First-principles data

Formula; Symmetry; Functional; Volume per atom [Å³ per atom]; experiment
CoMn2O4; Fddd; r²SCAN+U; 11; -
BaTbCuS3; Cmcm; r²SCAN+rVV10; 23; -
ThAu2Ge2; I4/mmm; r2SCAN meta-GGA; 20; -
CsLuO2; I-42d; r²SCAN+rVV10; 22; -
Mn3Cr2S6; P-31m; r²SCAN+rVV10; 17; -
TlNbO4; P2/c; r²SCAN+rVV10; 13; -
NaPd2AlO6; R3; r²SCAN+rVV10; 10; -
Pt2Al; P-62m; DFT (PBE); 15; -
HfTeO5; P-1; r²SCAN+D3; 12; -
SrCaHf2O6; R3; r2SCAN meta-GGA; 14; -
LiBePO4; Pc; r2SCAN meta-GGA; 10; -
MnNi3H; P63/mmc; r2SCAN meta-GGA; 9; -
KNaCaSiO4; I-4; r2SCAN meta-GGA; 15; -
BaGdCuO2(BO3); P4bm; r2SCAN meta-GGA; 12; -
Mn2NiPd; I4/mmm; DFT (PBE); 13; -
Tl2HgO2; P-3m1; r²SCAN+rVV10; 22; -
Y3SbSe6; P21/m; r²SCAN+rVV10; 29; -
FeV2O6; C2/c; r²SCAN+U; 14; -
Li6TeS2; P-62m; HSEsol; 16; -
CaMnO2Cl; C2/m; r²SCAN+U; 16; -
orthorhombic URe2; -; DFT (PBE); 18; volume 18.12 Å³/atom (diffraction)
K2MnP2O7; P-421m; r²SCAN+U; 15; -
monoclinic FeNbO4; P2/c; r²SCAN+U; 11; volume 10.82 Å³/atom (diffraction)
Hg3InBr3Cl3; R-3; r²SCAN+rVV10; 30; -